When HgPb₅Se₆ [C2/m] (-1.5% equibiaxial strain in (001)) is calculated with DFT-r2SCAN, the average volume per atom is 28 Å³ per atom. When face-centered cubic rhodium is calculated with GFN1-xTB (tight binding), the average volume per atom is 14 Å³ per atom. Measurements on it find a volume of 13.75 Å³/atom (diffraction). We ran DFT-PBEsol on Pt₂Co₂Rh [C2/m] and found that its average volume per atom is 13 Å³ per atom. We ran DFT-r2SCAN on Pt₅Si₃ [Pbam] and found that its average volume per atom is 15 Å³ per atom. When Pd5AuSn3 [P63/mcm] is calculated with HSE12, the average volume per atom is 17 Å³ per atom. When Nb₂Na₂Se₃Te [P3m1] is calculated with DFT-r2SCAN, the average volume per atom is 22 Å³ per atom. We ran DFT-r2SCAN on Cu₅Ge [C2/m] (-3.6% equibiaxial strain in (100)) and found that its average volume per atom is 12 Å³ per atom. We ran SOGGA on MnPtCo₂ [Pmmm] (remark: not the ground state) and found that its average volume per atom is 11 Å³ per atom. We ran r2SCAN+D3(BJ) on V₄S₆TeSe [P1] and found that its average volume per atom is 19 Å³ per atom. When BiIn₅Cu₂Ni₂ [P3m1] is calculated with SevenNet-l3i5 (machine-learned potential), the average volume per atom is 20 Å³ per atom. When Si₃GeC₂ [Cmc2₁] (+1% strain applied along the [100] axis) is calculated with DFT-PBEsol, the average volume per atom is 13 Å³ per atom. When antifluorite rubidium oxide (external pressure of 1.5 GPa) is calculated with DFT-HSE06, the average volume per atom is 25 Å³ per atom. When Rb2O (Fm-3m) at ambient pressure is measured, the volume is 25.52 Å³/atom (diffraction). When Bi₂Sn₂InTl [Pc] is calculated with PET-OMat-S (machine-learned potential), the average volume per atom is 30 Å³ per atom. We ran DFT-PBEsol on BiSnCu₂Au₂ [Cmcm] and found that its average volume per atom is 19 Å³ per atom. When V4MnRu [P4/mmm] is calculated with DFT-r2SCAN, the average volume per atom is 13 Å³ per atom. We ran MACE-MPA-0 (machine-learned potential) on Ti₃SbO₂ [P3̄m1] and found that its average volume per atom is 13 Å³ per atom. We ran DFT-PBEsol on InAu₆Ti [C2/m] and found that its average volume per atom is 17 Å³ per atom. We ran DFT-r2SCAN on NiSrBr₆ [R3̄] and found that its average volume per atom is 29 Å³ per atom. When Ni₂Mg₂Si₃ [C2/m] is calculated with MACE-MPA-0 (machine-learned potential), the average volume per atom is 14 Å³ per atom. When YLiO2 [P63/mmc] is calculated with DFT-PBEsol, the average volume per atom is 15 Å³ per atom. Measurements on YLiO2 (P21/c) find a volume of 12.87 Å³/atom (diffraction). We ran PET-OMat-S (machine-learned potential) on WZr₄ [I4/m] and found that its average volume per atom is 22 Å³ per atom. We ran DFT-PBEsol on Pt₄Sr₃BaTe₄ [C2/m] (+0.5% strain applied along the [010] axis) and found that its average volume per atom is 26 Å³ per atom. We ran rMS-RPBEl on InMnNb₆ [Pm3̄] and found that its average volume per atom is 17 Å³ per atom. When Ag₈V [I4/mmm] is calculated with PET-OMat-S (machine-learned potential), the average volume per atom is 18 Å³ per atom. We ran DFT-PBEsol on Hf₂CN [C2/m] and found that its average volume per atom is 12 Å³ per atom. We ran PET-OMat-S+D3(BJ) (machine-learned potential) on C6H4FNO2 [P1] (at 2 GPa) and found that its average volume per atom is 9 Å³ per atom. We ran PET-MAD-S 1.6 (machine-learned potential) on AlCu₆La₂ [P3̄m1] and found that its average volume per atom is 17 Å³ per atom. We ran DFT-r2SCAN on bismuth tungstate [Aea2] (-1.5% equibiaxial strain in (001)) and found that its average volume per atom is 14 Å³ per atom. Measurements on unstrained Bi2WO6 (Pca21) find a volume of 13.53 Å³/atom (296 K, diffraction). We ran MACE-MPA-0 (machine-learned potential) on Sn₃NiPd₁₂ [P4/mmm] and found that its average volume per atom is 16 Å³ per atom. We ran MACE-MPA-0 (machine-learned potential) on ZnSnBi2 [Pmmn] (-2% uniaxial strain along [001]) and found that its average volume per atom is 28 Å³ per atom. We ran PET-MAD-S 1.6 (machine-learned potential) on WIn₆O₁₂ [R3̄] (-1.5% equibiaxial strain in (112̄0)) and found that its average volume per atom is 12 Å³ per atom. In experiments on unstrained WIn6O12 (R-3), the volume is 12.19 Å³/atom (diffraction). We ran PET-OMat-S (machine-learned potential) on InIrPdCa₂ [Pmmn] (Pmmn ordered phase, 100% dissimilar pairs) and found that its average volume per atom is 23 Å³ per atom.